Calculated properties

## PbTi2SnO6 (Amm2), +2.4% biaxial strain in the (001) plane
r2SCAN results
remark: doubtful: two programs disagree under PBEsol
unit-cell edge length c: 8.713 Å

## 1T-MnSe2, (0001) in-plane biaxial strain of +0.75%
HSE06 results
mean density of states in a window of roughly ±0.2 eV centred on E_F: 0.245 states/eV per atom
near-E_F spin polarization: 90.10 %
largest atomic spin magnetic moment: 3.800 Bohr magnetons
experiment: unstrained MnSe2 (cubic, Pa-3): ordered moment 5 μB (for Mn, 4.2 K)

## Ag1 Au4 In1 (No. 12), uniaxially strained by -0.8% along [001]
LDA results
atomic volume: 17.2 Å^3/atom

## Ag2 Au3 In1 (No. 187)
PET-OMat-S (machine-learned potential) results
remark: without LO-TO splitting
top zone-centre optical mode: 156 cm-1

## Hf1 N1 Ta2 (No. 129)
PBEsol results
remark: without LO-TO splitting
top zone-centre optical mode: 578 cm-1

## As1 Ba2 O6 Ta1 (No. 225)
OFR2 results
ΔH_f: -2.58 eV/atom

## TiSi3C4 (P3m1), at 7.5 GPa
DD-RSH-CAM results
calculated min. direct gap: 2.228 eV

## Au1 Ti1 W1 (No. 164)
vdW-DF-cx results
mean density of states in a window of roughly ±0.2 eV centred on E_F: 0.875 states/eV per atom

## Cd2ZnSe3 (Cc)
revPBE0 results
atomic volume: 27.4 Å^3/atom

## Zr2CS MAX phase (No. 194), +3% biaxial (10-10) strain at constant perpendicular cell length
HSE03 results
calculated energy band gap: 0.00 eV
experiment: unstrained Zr2CS (211 MAX phase, hexagonal, P63/mmc): band gap 0 eV (metallic, no gap)

## stibnite-type Bi2S3, uniaxially strained by -1.6% along [001]
rVV10 results
remark: without LO-TO splitting
top zone-centre optical mode: 279 cm-1

## Br6 Ca1 La1 Na1 (No. 143), (11-20) in-plane biaxial strain of -1.5%
SCAN0 results
calculated min. direct gap: 5.997 eV